First-principles data

crystal  symmetry  case  theory  remark  result  experiment
CuAu-ordered copper indium sulfide  P-4m2  +3% biaxial strain in the (110) plane, other dimensions held  SevenNet-l3i5+D3(BJ) (machine-learned potential)  without LO-TO splitting  top optical phonon 273 cm⁻¹  unstrained CuInS2 (I-42d): highest zone-centre phonon = 328 cm⁻¹ (infrared spectroscopy)
CaMgSn2O6  R3  -  DFT (LDA)  -  volume 11.9 Å³ per atom  -
vanadium pentafluoride  Cc  at 1 GPa  r2SCAN+D3(BJ)  -  calculated band gap 3.75 eV  -
CdAl4As4Se  R3m  on the lattice of CdAl4As4S  DFT-PBEsol  -  calculated smallest direct gap 1.631 eV  -
In2Al3AsP4  R3m  -  DFT-PBEsol  -  calculated smallest direct gap 1.534 eV  -
Tl2GeS  I-42d  -  DFT (r2SCAN)  without LO-TO splitting  top optical phonon 210 cm⁻¹  -
La2Sc2InN5  R3m  -  DFT (r2SCAN)  -  energy of formation -1.32 eV per atom  -
FrLiZnTeSe  C2221  -  PET-MAD-S 1.6+D3(BJ) (machine-learned potential)  -  energy of formation -1.12 eV per atom  -
Sb4AlP4As  I-4m2  on the lattice of In4AlP4As  PET-OMAD-S (machine-learned potential)  -  lowest optical phonon at the zone centre (negative if imaginary) -95.34 cm⁻¹  -
Ba3Mg3Pd3Zn2Cd  Cm  -  BEEF-vdW  -  density of states within about 0.4 eV of the Fermi level 0.566 states/eV per atom  -
vanadium monoboride  Cmcm  on the lattice of TiB  r2SCAN-L  -  density of states within about 0.2 eV of the Fermi level 0.393 states/eV per atom; mean Fermi velocity 3.236 10⁵ m/s  -
Ti2PtNiAl2  P-6m2  -  PBEsol+DMFT  -  largest lasting moment of a d shell in the paramagnet 0.234 μB; largest instantaneous moment of a d shell 1.634 μB; mass enhancement of the quasiparticles 1.224  -
spinel cadmium indate  -  -2% biaxial strain in the (110) plane  PET-OMat-S (machine-learned potential)  -  volume 14.2 Å³ per atom  unstrained CdIn2O4 (Fd-3m): volume = 13.75 Å³/atom (diffraction)
Cd3HgS2Te2  P3m1  -  DFT (r2SCAN)  without LO-TO splitting  top optical phonon 275 cm⁻¹  -
BiGaO3  R-3  -  SG4  -  mean electron mass 0.96 electron masses  -
Ag2HgSe4  I41/a  -  rMS-RPBEl  -  energy of formation 0.09 eV per atom  -